Compound, Symmetry, System, Theory, Average volume per atom [Å³ per atom], measured
kesterite SnZnCu₂Se₄, I4̄, under 3 GPa pressure, PBEsol, 21.7, SnZnCu2Se4 (I-42m) at ambient pressure: volume 22.93 Å³/atom (diffraction)
SnPb₅Se₆ (tin lead selenide), P3̄1m, -, r2SCAN, 29.5, -
CaNi3Al2, P6/mmm, -, SevenNet-l3i5 (machine-learned potential), 15.2, -
Si, Ia-3, +0.5% biaxial strain in the (111) plane, PBEsol, 18.1, unstrained Si (Ia-3): volume 18.26 Å³/atom (diffraction)
Ba3W2O9, R-3m, -, HSE06, 14.2, Ba3W2O9 (R-3c): volume 14.80 Å³/atom (diffraction)
Ga5AlP4As2, P3m1, +2% uniaxial strain along [11-20], LDA, 21.0, -
YScZn2, Fm-3m, -, vdW-DF3-opt2, 20.1, -
HgSnZn₂Te₄ (mercury tin zinc telluride), I4̄, -, HSE06, 34.4, -
FrAu₂CuSe₂ (francium gold copper selenide), C2/m, uniaxial strain ∥ [010]: +2%, r2SCAN+D3(BJ)-ATM+SOC, 31.2, -
AlGa3Te6, P1, -, SevenNet-0 (machine-learned potential), 33.0, -
Au2SnSb2, R-3m, -, r2SCAN, 24.1, -
TiNiCu, I4mm, -, PBEsol, 12.4, -
SrS₂ (strontium sulfide), I4/mcm, under 1.5 GPa pressure, r2SCAN, 23.4, -
Ti-Pt-Zn compound Ti₃PtZn₂, P3̄m1, -, optB86b-vdW, 15.4, -
HfSiC2, Pmc21, -, AM05, 12.6, -
ZrIr5P, P4/mmm, -, PET-MAD-S 1.6 (machine-learned potential), 15.1, -